Simulation summary

crystal; symmetry; system; functional; remark; result; expt.
Cr1 Pt6 Sb1; P4/mmm; -; TM; -; "density of states within about 0.4 eV of the Fermi energy 0.890 states/eV per atom; spin polarisation of the electronic states near the Fermi level 44.87 %; largest on-site spin moment 3.007 μB"; -
Ag1 Mg6 Pt5; P2/m; (001) surface, 6.8 Å thick layer; r2SCAN+D3(BJ); -; E_surf 1.63 J m⁻²; -
Fe1 P1 Pd1; P4/nmm; (100) surface, 9.0 Å thick layer; r2SCAN; -; net magnetization 0.69 Bohr magnetons per atom; -
Pt3 Zn2; P4/mmm; (110) surface, 4.0 Å thick layer; r2SCAN; -; calculated band-gap energy 0.00 eV; -
Fe2 Nb1; Fd-3m; iron-site molybdenum (Mo(Fe)), on 1 of 16 sublattice sites; rVV10; -; "density of states within about 0.4 eV of the Fermi energy 1.320 states/eV per atom; spin polarisation of the electronic states near the Fermi level -4.26 %; net μ_spin per cell 11.32 μB; largest on-site spin moment 1.017 μB"; -
Ba8 Ga2 Zn1; C2/m; (110) surface, 11.0 Å thick layer; PBEsol; -; work function φ 2.36 eV; -
Ir1 Ni5 Zn4; P4/mmm; (101) surface, 5.2 Å thick layer; LDA; doubtful: it includes the strain energy of another functional's geometry; E_surf 2.91 J m⁻²; -
alpha-Na2UO4; -; oxygen-site nitrogen (N(O)) (5-fold site), 12.5% N doping; PBEsol; -; "a-axis length 5.721 Å; lattice constant b 9.708 Å; c-axis length 3.502 Å; mean nearest-neighbor distance dNN of the dopant site 1.851 Å; ΔV_atom/V_atom 0.339 %"; -
As1 I6 Li2 Tl1; R-3; (11-20) surface, 10.8 Å thick layer; r2SCAN; -; E_surf 0.13 J m⁻²; -
BaSnS3; Pnma; (001) surface, 7.3 Å film; HSE06; -; E_vac − E_CBM 3.19 eV; -
Ag3 O8 P2 Sc1; C2/m; -; rMS-RPBEl; -; electron effective mass m* 0.65 m₀; -
Co7 Rh1; P-6m2; cobalt-site aluminum (Al(Co)) (site 1 of 3), on 1 of 21 sublattice sites; r2SCAN; doubtful: it includes the strain energy of another functional's geometry; substitution energy E_sub -0.64 eV; -
Ge1 Rh5 Sc6; Immm; (001) surface, 6.8 Å thick layer; r2SCAN; doubtful; density of states within about 0.2 eV of the Fermi energy 0.422 states/eV per atom; -
As4 Ga2 In3 P1; Cm; (010) surface, 6.2 Å thick layer; r2SCAN; -; E_vac − E_CBM 4.53 eV; -
alpha-Ti; P63/mmc; -; r2SCAN+rVV10; -; density of states within about 0.4 eV of the Fermi energy 1.150 states/eV per atom; -
ordered Na0.5Li0.5S; I-4m2; -; r2SCAN; -; excess enthalpy over a mechanical mixture of I4/mmm LiS and I4/mmm NaS 51.78 meV per atom; -
La4 O1 S1 Se4; Amm2; -; Hartree-Fock; doubtful: it includes the strain energy of another functional's geometry; excess enthalpy over a mechanical mixture of Cmcm La2SSe2 and Cmcm La2OSe2 -15.21 meV per atom; -
Gd1 K1 O3 Pd1; C2/m; (100) surface, 12.5 Å thick layer; HSEsol; -; calculated band-gap energy 2.46 eV; -
Zr4TiIn3; I4/mmm; (100) surface, 4.3 Å film; PBEsol; -; calculated band-gap energy 0.00 eV; -
3R-AgInO2; -; indium-site vanadium, on 1 of 7 sublattice sites; r2SCAN+D3(BJ)-ATM; -; substitution energy E_sub -1.71 eV; -
Hf1 Pd1 Zr2; P4/mmm; neutral native hafnium interstitial (Hf(i)), 32-atom cell, chemical potentials of the pure elements; r2SCAN; -; energy of formation 3.95 eV; -
K1 O3 Ta1; Pm-3m; potassium-site strontium (Sr(K)), 12.5% Sr doping; HSE06; -; "calculated largest Eg near the Fermi energy 3.583 eV; calculated energy gap between occupied and unoccupied states 0.000 eV"; undoped K1 O3 Ta1 (Pm-3m): band gap 3.6 eV (powder, diffuse reflectance absorption spectroscopy)
Ni1 Ru5; R32; nickel-site copper (Cu(Ni)), on 1 of 4 sublattice sites; PBEsol; -; density of states within about 0.4 eV of the Fermi energy 0.964 states/eV per atom; -
Au2 In3; -; (0001)-oriented slab, ~13 Å thick, outermost In replaced by Sn; LDA; -; density of states within about 0.2 eV of the Fermi energy 0.507 states/eV per atom; -